angelellite (Fe4O3(AsO4)2): calculated and measured properties

Density. Calculations give 4.77 g/cm³ with r²SCAN+U, 4.84 g/cm³ with r²SCANh and 4.82 g/cm³ with r²SCAN. Measurements give 4.867 g/cm³ (angelellite), 4.95 g/cm³ (angelellite, measured specific gravity, natural mineral with some Sb), 4.862 g/cm³ (angelellite, X-ray density from cell) and 4.87 g/cm³ (angelellite).

Volume. Calculations give 11.09 Å³/atom with r²SCANh, 11.13 Å³/atom with r²SCAN and 11.24 Å³/atom with r²SCAN+U. Measurements give 11.08 Å³/atom (diffraction).